Calculated properties

Compound & Symmetry & Functional & Remark & Result & lab value \\
\hline
trigonal BiGaO6Te & P312 & DD-RSH-CAM with spin-orbit coupling & - & computed bandgap 3.86 eV & band gap 3.49 eV (298 K, UV-vis diffuse reflectance) \\
hexagonal CuGa3Ti5 & P63/mcm & G₀W₀@r²SCAN & - & τ_e at 2 eV (G₀W₀) 3.6 fs; hot-electron inelastic mean free path at 2 eV calculated with G0W0 0.4 nm; hot-electron inelastic mean free path at 5 eV calculated with G0W0 0.3 nm; inelastic lifetime τ of 2 eV holes in the G0W0 approximation 3.1 fs; hole IMFP at 2 eV (G0W0) 0.7 nm & - \\
GdCrTeO6 & P-31c & r²SCAN+U & - & volume per atom 12.6 Å³/atom & - \\
triclinic Cu5O10V2 & P-1 & r²SCAN+U & - & formation energy -1.43 eV atom⁻¹ & - \\
tetragonal Ba3Nb2O7 & I4/mmm & Boltzmann equation in r²SCAN & - & relative coherence contribution to the lattice thermal conductivity at 300 K (BTE, r2SCAN) 3.95 %; r2SCAN BTE mode-averaged phonon linewidth normalized by frequency at 300 K 1.65 % & - \\
cubic O4Sc2Zn & Fd-3m & r²SCANh & - & computed E_g^dir 4.62 eV; calculated density 4.40 g/cm3; E_hull (compound itself excluded from the hull) 40 meV atom⁻¹ & - \\
LiZnGaSe3 & Cm & r²SCAN+rVV10 & - & calculated density 4.62 g/cm3; E_hull (compound itself excluded from the hull) 17 meV atom⁻¹; cohesive energy 3.36 eV atom⁻¹ & - \\
K4Si23 clathrate(210) surface & - & r²SCAN & - & E_surf 0.72 J/m² & - \\
orthorhombic PdTiZr & Amm2 & r²SCAN & - & volume per atom 18.1 Å³/atom & - \\
Ba2GeP2 & P21/c & HSE & - & formation energy -0.98 eV atom⁻¹ & - \\
cubic CdMg3S4 & P-43m & HSEsol & without LO-TO splitting & top zone-centre optical mode 346 cm^-1 & - \\
orthorhombic indium molybdate & - & r²SCAN+U & - & calculated density 3.74 g/cm3; E_hull (compound itself excluded from the hull) -34 meV atom⁻¹ & - \\
orthorhombic AlCaPt & Pnma & r²SCAN & - & ħω_p (r²SCAN) 4.16 eV; 300 K resistivity of 8-nm-wide square nanowires calculated with the r²SCAN functional 23.1 micro-ohm cm; phonon-limited resistivity at 77 K from the Ziman formula (r2SCAN) 3.81 micro-ohm cm; Drude relaxation time at 300 K (r2SCAN) 12.6 fs; phonon-limited (1/ρ)(dρ/dT) at T = 300 K 0.363 % per K; resistivity ratio of the least conductive to the most conductive direction at the r2SCAN level 2.99 & - \\
tetragonal Cu5MgO8 & I-4m2 & r²SCAN+U & without scattering by spins & κ_ph,a (300 K, r2SCAN+U BTE) 14.44 W m-1 K-1; κ_lat,b (300 K, BTE, r²SCAN+U) 14.44 W m-1 K-1; lattice thermal conductivity along the c axis at 300 K (BTE, r2SCAN+U) 12.15 W m-1 K-1; r2SCAN+U Boltzmann-transport lattice thermal conductivity κ_l along the highest-κ direction at 300 K 14.44 W m-1 K-1; average lattice thermal conductivity of the isotopically pure crystal at 300 K (BTE, r2SCAN+U) 13.81 W m-1 K-1 & - \\
rhombohedral GdI6K2Tl & R3 & r²SCAN+rVV10, at 0 K, by one route & - & spontaneous polarization 0.8 μC/cm2 & - \\
orthorhombic Al2O5V & Cmcm & r²SCAN & - & formation energy -3.02 eV atom⁻¹ & - \\